Calculated properties

At the r2SCAN+rVV10 level, 2H-MoS2 [P63/mmc] shows a magnetic moment per atom of 0.0 Bohr magnetons per atom. At the DFT (r2SCAN) level, La7Ni3 [P63mc] shows a magnetic moment per atom of 0.0 Bohr magnetons per atom. According to DFT (r2SCAN), antiperovskite Mn$_{3}$InN has a magnetic moment per atom of 0.7 Bohr magnetons per atom. As measured, Mn3InN (Pm-3m) has a saturation moment per atom of 0.618 μB (perovskite, ferromagnetic, per Mn atom). At the DFT (r2SCAN) level, hexagonal CaCdSn [P$\bar{6}$2m, hexagonal] shows a magnetic moment per atom of 0.0 Bohr magnetons per atom. At the r2SCAN+U level, alpha-strontium manganite [P6$_{3}$/mmc, hexagonal] shows a magnetic moment per atom of 0.0 Bohr magnetons per atom. According to optB86b-vdW, trigonal MgZn$_{2}$Sb$_{2}$ [P$\bar{3}$m1, trigonal] has a magnetic moment per atom of 0.0 Bohr magnetons per atom. According to DFT (r2SCAN), α-quartz-type gallium arsenate has a magnetic moment per atom of 0.0 Bohr magnetons per atom. According to hybrid DFT (HSE06), trigonal Ba$_{2}$MgH$_{6}$ [P$\bar{3}$m1, trigonal] has a magnetic moment per atom of 0.0 Bohr magnetons per atom. At the DFT (r2SCAN) level, orthorhombic Ca$_{2}$HfO$_{4}$ [Pbam, orthorhombic] shows a magnetic moment per atom of 0.0 Bohr magnetons per atom. According to r2SCANh, rhombohedral ordered MgSe$_{0.5}$S$_{0.5}$ [R$\bar{3}$m, rhombohedral] has a magnetic moment per atom of 0.0 Bohr magnetons per atom. At the DFT (r2SCAN) level, tetragonal Pd$_{5}$InP [P4/mmm, tetragonal] shows a magnetic moment per atom of 0.0 Bohr magnetons per atom. According to r2SCAN+rVV10, CsCl-type LiMg has a magnetic moment per atom of 0.0 Bohr magnetons per atom. At the r2SCAN+rVV10 level, hexagonal La$_{6}$FeTl$_{2}$ [P$\bar{6}$2m, hexagonal] shows a magnetic moment per atom of 0.0 Bohr magnetons per atom. According to DFT (r2SCAN), TaMn3Pd12 [P4/mmm] (remark: the magnetic order is undecided) has a magnetic moment per atom of 0.9 Bohr magnetons per atom. At the DFT (r2SCAN) level, TiNiSi-type MnNiSi shows a magnetic moment per atom of 1.0 Bohr magnetons per atom. Experimentally, it has a net moment of 0.873 μB/atom. At the hybrid DFT (HSE06) level, monoclinic YIn$_{3}$N$_{4}$ [Cm, monoclinic] shows a magnetic moment per atom of 0.0 Bohr magnetons per atom.